PBE+D3(BJ) run on 2H-TaS2 finished: heat of formation = -1.18 eV atom⁻¹ [measured: formation enthalpy -354 kJ/mol (powder, Kubaschewski's thermochemical tables)]
LDA run on ordered Sn0.75Ge0.25O2 (space group I-42m) finished: heat of formation = -1.77 eV atom⁻¹
r2SCAN run on Mg3CdPb2O8 (space group R-3m) (remark: doubtful: it includes the strain energy of another functional's geometry) finished: heat of formation = -1.89 eV atom⁻¹
PET-OMAD-S+D3(BJ) (machine-learned potential) run on MoSeTe (space group P6_3mc), freestanding sheet, 1 monolayer finished: heat of formation = -0.26 eV atom⁻¹
SevenNet-0 (machine-learned potential) run on IrNi3GeSi3 (space group Pm) (remark: doubtful: it relaxed to a cell whose proportions differ from the given one's by over 8%) finished: heat of formation = -0.51 eV atom⁻¹
SCAN run on γ-AlH3 (remark: doubtful: it includes the strain energy of another functional's geometry) finished: heat of formation = -0.07 eV atom⁻¹ [measured: formation enthalpy -0.0184 eV/atom (powder, DSC)]
PBE run on YScIn2N4 (space group C2/m) finished: heat of formation = -0.73 eV atom⁻¹
SCAN run on GaAlSe3 (space group R32) (remark: doubtful: it includes the strain energy of another functional's geometry) finished: heat of formation = -0.66 eV atom⁻¹
MACE-MPA-0+D3(BJ) (machine-learned potential) run on ZnTiO2Cl2 (space group Pmm2), freestanding sheet, 1 monolayer finished: heat of formation = -2.10 eV atom⁻¹
PW91 run on ordered Sc0.5In0.25Ga0.25N (space group Pmm2) (remark: doubtful: it includes the strain energy of another functional's geometry) finished: heat of formation = -0.86 eV atom⁻¹
SevenNet-l3i5 (machine-learned potential) run on MnCoBi3Sb (space group Pm) (remark: doubtful: it relaxed to a cell whose proportions differ from the given one's by over 8%) finished: heat of formation = 0.07 eV atom⁻¹
PW91 run on HgMg4ZnS4Se2 (space group Cm) (remark: doubtful: it includes the strain energy of another functional's geometry) finished: heat of formation = -1.10 eV atom⁻¹